Calculated properties

## KAcTe2 (space group Fd-3m, #227)
r²SCAN+rVV10 results
magnetic moment: 0.00 μB/atom

## U3O8 (space group P-62m)
r2SCAN meta-GGA results
largest atomic moment: 0.61 μB
magnetisation: 0.00 T
size of the spin polarisation at Fermi level: 0.00 %
lead of parallel spins over the best other order: -4 meV per magnetic atom

## Ga2Te5 (space group P21/c)
Boltzmann equation in r²SCAN+rVV10 results
share of the lattice thermal conductivity that is tunnelling between modes at 300 K by the Boltzmann equation in r2SCAN: 5.01 %
ratio of the best direction's lattice thermal conductivity to the worst's at 300 K by the Boltzmann equation in r2SCAN: 3.10
lattice thermal conductivity in its worst direction at 300 K by the Boltzmann equation in r2SCAN: 0.95 W/(m K)
mean width of the phonons, as a share of their frequency, at 300 K by the Boltzmann equation in r2SCAN: 1.63 %
mean lattice thermal conductivity at 300 K by the Boltzmann equation in r2SCAN: 2.06 W/(m K)

## NiPt2O6 (space group C2/c, #15)
r²SCAN+U results
magnetic moment: 0.00 μB/atom

## AlSbTe (space group Pnma, #62)
rev-vdW-DF2 results
volume: 30.8 Å³/atom

## Zn2Pt2SnO8 (space group Pnnm)
r2SCAN meta-GGA results
computed band gap: 2.05 eV

## Sc3InS6 (space group R3)
Boltzmann equation in r²SCAN results
share of the lattice thermal conductivity that is tunnelling between modes at 300 K by the Boltzmann equation in r2SCAN: 10.02 %
ratio of the best direction's lattice thermal conductivity to the worst's at 300 K by the Boltzmann equation in r2SCAN: 1.14
lattice thermal conductivity in its worst direction at 300 K by the Boltzmann equation in r2SCAN: 2.75 W/(m K)
mean width of the phonons, as a share of their frequency, at 300 K by the Boltzmann equation in r2SCAN: 2.32 %
mean lattice thermal conductivity in r2SCAN at 300 K: 2.9 W/(m K)

## AgCd3 (space group Pmmn, #59)
r2SCAN meta-GGA results
magnetic moment: 0.00 μB/atom

## FeAuO2 (space group P4_12_12, #92)
r²SCAN+U results
volume: 15.8 Å³/atom

## (110)-oriented Mg2SeS surface (space group Pna2_1, #33)
r2SCAN meta-GGA results
surface energy: 0.57 J/m2

## CuHgInTe3 (space group P222_1, #17), temperature: 300
GGA-PBEsol results
remark: without scattering by electrons
lattice thermal conductivity in its best direction at 300 K by the Boltzmann equation in PBEsol: 1.72 W/(m K)
mean lattice thermal conductivity with one isotope of each element at 300 K by the Boltzmann equation in PBEsol: 1.52 W/(m K)
lattice thermal conductivity along a at 300 K by the Boltzmann equation in PBEsol: 1.14 W/(m K)
lattice thermal conductivity along b at 300 K by the Boltzmann equation in PBEsol: 1.70 W/(m K)
lattice thermal conductivity along c at 300 K by the Boltzmann equation in PBEsol: 1.72 W/(m K)

## C40 TaSi2
r2SCAN meta-GGA results
density: 9.11 g/cm³
energy above competing phases: -104 meV/atom
cohesive energy: 6.22 eV/atom
states at Fermi level: 0.31 per eV per atom
experiment: density = 9.14 g/cm³ (given as specific gravity)

## (111)-oriented half-Heusler HfRhBi surface
r²SCAN+rVV10 results
remark: may be polar
surface energy: 1.92 J/m2

## Sr3PbO4 (space group Fmm2, #42)
HSE06 with spin-orbit coupling where it matters, averaged at 300 K, over all directions results
mean hole mass in HSE06: 0.46 mₑ

## Th6IrS4 (space group Cmcm)
r2SCAN meta-GGA results
bulk modulus: 103 GPa

## Mg7TiNbO6N3 (space group P3m1, #156)
r²SCAN, for the best-conducting or the mean polarisation results
energy of the lowest plasmon for the best-conducting or the mean polarisation: 1.64 eV

## LaAu2Si2 (space group I4/mmm, #139)
r2SCAN meta-GGA results
formation energy: -0.69 eV/atom

## TiV2O7 (space group P-1, #2)
r²SCAN+U results
density: 2.41 g/cm³
energy above competing phases: 22 meV/atom

## Li2Ti2NiPdIn2 (space group P-4m2), temperature: 600, bands: hse06, carriers: holes, doping: 19
strained cells' levels (r²SCAN, without spin-orbit coupling) results
holes' deformation potential: 1.3 eV

## HgZnSi2As3P (space group P1, #1)
r²SCANh results
volume: 21.9 Å³/atom

## Si28B4C31 (space group P-43m, #215)
r2SCAN meta-GGA results
formation energy: -0.23 eV/atom

## Li2PtS2 (space group Immm, #71)
r²SCAN+rVV10 results
volume: 18.0 Å³/atom

## Be15Cr2O18 (space group P-31m)
r²SCAN+U results
bulk modulus: 212 GPa

## Rb2Zn3Te4 (space group Ibam, #72)
r2SCAN meta-GGA results
volume: 33.5 Å³/atom

## BeAlB6 (space group Cmce)
r2SCAN meta-GGA results
density: 2.48 g/cm³
cohesive energy: 5.43 eV/atom
states at Fermi level: 0.062 per eV per atom

## Sb2Se2S (space group R-3m, #166)
HSE06 hybrid DFT results
computed band gap: 0.31 eV
experiment: Sb2Se2S (alloy, Pnma): band gap = 1.25 eV (nanostructure, optical absorption)

## In3S4 (space group Cmmm, #65)
linear response in r²SCAN results
electron-phonon coupling λ: 0.36

## CdIn2SnP4 (space group I-42m, #121), temperature: 300
r²SCAN+rVV10 results
lattice thermal conductivity along c at 300 K by the Boltzmann equation in r2SCAN: 26.18 W/(m K)

## In2GaAsSe3 (space group P3m1, #156)
r²SCAN with independent particles and HSE06's gap, at long wavelengths results
long-wave birefringence by independent particles: 0.165
long-wave refractive index by independent particles: 2.95

## Hf4WMoTe4 (space group Cmmm)
r²SCAN+rVV10 results
density: 10.76 g/cm³
energy above competing phases: 91 meV/atom
cohesive energy: 5.69 eV/atom
states at Fermi level: 0.42 per eV per atom

## Zr2Te3 (space group R-3, #148)
r²SCAN+rVV10 results
spin polarisation of the current, negative for the minority spin: 0.00 %
root-mean-square Fermi velocity: 3.97 10⁵ m/s
lowest plasma frequency of any direction: 0.82 eV
resistivity times mean free path: 32.3 10⁻¹⁶ Ω m²
resistivity times mean free path, along the best axis: 22.5 10⁻¹⁶ Ω m²
resistivity times mean free path, along the worst axis: 240.2 10⁻¹⁶ Ω m²

## MgVO2 (space group R-3m, #166), temperature: 300
HSE06 hybrid DFT results
share of the heat-carrying phonons' scattering that is by four-phonon collisions at 300 K by the Boltzmann equation in HSE06: 8.3 %
free path beyond which half of the heat is carried at 300 K by the Boltzmann equation in HSE06: 35.4 nm
rise in the lattice thermal conductivity in HSE06 at 300 K with one isotope of each element: 4.7 %